Computed values

SbSeCl (C2/m), +1% biaxial strain in the (100) plane by HISS+SOC → calculated VBM–CBM gap 1.64 eV
Y<sub>2</sub>SeS<sub>2</sub> (C2/c) by DFT (r2SCAN) → electron effective mass 0.47 m0
ThSeF<sub>2</sub> (Pmmn) by DFT (r2SCAN) → lowest ω<sub>opt</sub>(Γ) (< 0 if imaginary) 72.08 1/cm
Gd3RbTl2S6 (C2/m) by hybrid DFT (HSE06) → electron effective mass 0.68 m0
BaNb<sub>2</sub>O<sub>6</sub> (barium metaniobate) (C2/m), -0.8% uniaxial strain along [001] by GW (G0W0 from r²SCAN) → calculated minimum direct band gap 5.617 eV; vs measured: unstrained BaNb2O6 (C2221): band gap = 3.77 eV (powder, diffuse reflectance)
Au<sub>2</sub>Ti (I4/mmm), +0.8% uniaxial strain along [100] by DFT-PBEsol → net spin moment 0.09 μB/atom
Co2Zn2Ge (P-3m1) by hybrid DFT (HSE06) → elastic constant C<sub>33</sub> 256.7 GPa, elastic constant C<sub>44</sub> 48.90 GPa, Voigt-Reuss-Hill Poisson ratio ν<sub>VRH</sub> 0.322, longitudinal acoustic velocity (polycrystalline average) 5.272 km/s, aggregate shear-wave velocity V<sub>S</sub> 2.699 km/s, θ<sub>D</sub> from elastic constants 379.9 K
Ru<sub>5</sub>W<sub>3</sub> (P-6m2) by r²SCAN-L (remark: doubtful: it includes the strain energy of another functional's geometry) → formation enthalpy 0.10 eV atom⁻¹
AlAu<sub>2</sub>Zn (P4/mmm) by SCAN+rVV10 → mean atomic volume 15.2 Å³/atom
ZrPtAl (P63/mmc) by r²SCAN+SOC → DOS within ~0.2 eV of E<sub>F</sub> 0.612 states/eV per atom
Sr2BaCaMg2P2As2 (Cm) by DFT (r2SCAN) → static k value 14.9
PtSnZr<sub>2</sub>S<sub>8</sub> (P3m1), on the lattice of Zr2SnPtSe8 by HSE06+D3(BJ) → calculated minimum direct band gap 1.955 eV
Fr<sub>3</sub>OBr (P6<sub>3</sub>/mmc) by DFT (r2SCAN) → highest Γ-point phonon frequency of the simulation cell 308.3 1/cm
Nb4TeS7 (P3m1) by r²SCAN+D3(BJ) → ρ 4.892 g/cm3, mean nearest-neighbor separation 2.496 Å, a-axis length 6.805 Å, cell length c 6.124 Å, mean nearest-neighbour (NN) distance of tellurium for a coordination number of 3 2.791 Å, mean nearest-neighbour (NN) distance of sulfur for a coordination number of 3 2.474 Å
LaCaNS (R3m) by WC (remark: doubtful) → reciprocal of the direction-averaged inverse hole effective mass 0.695 m0
AuK<sub>2</sub>Cs<sub>3</sub>Sb<sub>2</sub> (R-3m) by r²SCAN+D3(BJ) (remark: without LO-TO splitting) → highest optical phonon frequency at Γ 164 1/cm
ordered Cd<sub>0.75</sub>Hg<sub>0.25</sub>Se (R3m), on the lattice of Cd3HgS4 by DFT-PBEsol (remark: without LO-TO splitting) → highest optical phonon frequency at Γ 230 1/cm
Cd<sub>3</sub>CaO<sub>4</sub> (Pm-3m) by hybrid DFT (HSE06) → lowest ω<sub>opt</sub>(Γ) (< 0 if imaginary) 102.9 1/cm
TiVTa2O8 (Imm2) by MACE-MPA-0 (machine-learned potential) → K<sub>0</sub> 181 GPa
PtSnZrS<sub>6</sub> (P3m1) by r²SCAN-L → electron effective mass 0.63 m0
Bi2OSe2 (C2/m) by r²SCAN+D3(BJ) (remark: doubtful) → reciprocal of the direction-averaged inverse hole effective mass 1.291 m0
Rb4SSe (P4/mmm) by DFT (r2SCAN) → electron effective mass 0.34 m0
ZnIn2TiO6 (R3), -1.5% uniaxial strain along [0001] by SevenNet-l3i5 (machine-learned potential) → mean atomic volume 12.3 Å³/atom
Ga<sub>3</sub>CaGe (Cm) by hybrid DFT (HSE06) (remark: doubtful: it includes the strain energy of another functional's geometry) → formation enthalpy -0.29 eV atom⁻¹
CaTiNbIr2 (I-4m2) by DFT (LDA) (remark: doubtful: it includes the strain energy of another functional's geometry) → formation enthalpy -0.53 eV atom⁻¹
V3Ir5 (Amm2) by hybrid DFT (HSE06) → θ<sub>D</sub> from elastic constants 438.5 K
scheelite-type calcium molybdenum oxide, -1% biaxial strain in the (001) plane by SCAN → mean atomic volume 12.7 Å³/atom; vs measured: unstrained CaMoO4 (I41/a): volume = 12.99 Å³/atom (298 K, diffraction)
PdLaAs (I4<sub>1</sub>md) by DFT (r2SCAN) (remark: without LO-TO splitting) → highest optical phonon frequency at Γ 228 1/cm
YClBr<sub>2</sub> (C2/m), +1.5% biaxial strain in the (001) plane by DFT (LDA) (remark: without LO-TO splitting) → highest optical phonon frequency at Γ 264 1/cm
HgAg<sub>2</sub>GeTe<sub>4</sub> (I-42m), +1.5% biaxial strain in the (100) plane by DFT (r2SCAN) → total energy per atom referenced to zero strain 1.759 meV/atom, direction-averaged in-plane stress σ<sub>ip</sub> (positive for tension) 0.585 GPa
Ni<sub>2</sub>GeO<sub>4</sub> (nickel orthogermanate) (Fd-3m), at 8 GPa by DFT-PBEsol → highest spin moment of any atom 1.556 μ_B; vs measured: Ni2GeO4 (spinel, Fd-3m) at ambient pressure: ordered moment = 2.2 μB (for Ni, neutron diffraction)
Ca2CdTe2S (Immm) by DFT (LDA) → reciprocal of the direction-averaged inverse hole effective mass 0.472 m0